formula	symmetry	system	functional	remark	mean atomic volume [Å^3/atom]	observed
CoGe2	P4_2/mnm	-	PET-OMat-S (machine-learned potential)	-	17.0	-
Fe2Ga2S5	P6_3/mmc	-	r2SCAN+rVV10	-	17.1	-
CrNi3	Pmmm	+1% (001) biaxial strain	DFT (LDA)	-	10.2	-
Nb5S2	I4/mmm	-	rVV10	-	17.9	-
Ti8NiCu3	P4/mmm	-	DFT-r2SCAN	-	15.0	-
cubic SnP	-	-	DFT-r2SCAN	-	21.4	-
6R-TaSe2	R3m	-	rVV10	-	22.9	TaSe2 (P63/mmc): volume = 21.75 Å³/atom (diffraction)
C34H42N6NiS4	P-1	0.5 GPa	DFT (LDA)	doubtful: the cell isn't fully relaxed	8.9	C34H42N6NiS4 (P-1) at ambient pressure: volume = 10.96 Å³/atom (296 K, diffraction)
C18H10Cl2Sb2O4	P21/c	-	r2SCAN+D3(BJ)	-	11.7	-
Ti4TaC5	I4/m	10 GPa	GFN1-xTB (tight binding)	-	9.0	-
RuCoIr6	P4/mmm	-	PET-OMat-S (machine-learned potential)	-	14.0	-
Heusler TiNi2Al	-	-	DFT-PBEsol	-	12.4	-
Mo3RuIrPt	Amm2	12 GPa	DFT-PBEsol	-	14.1	-
B1 InN	-	-	DFT (LDA)	-	12.4	InN (P63mc): volume = 15.39 Å³/atom (diffraction)
GaSnBi	I4mm	-0.5% (100) biaxial strain	PET-OMAD-S (machine-learned potential)	-	24.9	-
Y2S2Se	Imm2	-	DFT-PBEsol	-	26.1	-
Ag3Zn2F7	I4/mmm	at 8 GPa	PET-MAD-S 1.6 (machine-learned potential)	-	12.2	-
V3Ru4Zn	R-3m	-	N12	-	13.1	-
ordered Rb0.5Na2.5As	P3m1	-	DFT (LDA)	-	26.6	-
Na6Si2O7	C2/m	-	DFT-r2SCAN	-	14.1	-
ordered Hf1.5Zr1.5N	R32	3 GPa	N12	-	16.8	-
Sc3Te2Se2	C2/m	-	r2SCAN+rVV10	-	25.0	-
Ba4SrCdN2Bi2	Cmmm	-	DFT-PBEsol	-	29.7	-
C2H6Br2SSe	P2_1/c	1.5 GPa	r2SCAN+D3(BJ)	-	13.6	C2H6Br2SSe (P21/c) at ambient pressure: volume = 14.88 Å³/atom (100 K, diffraction)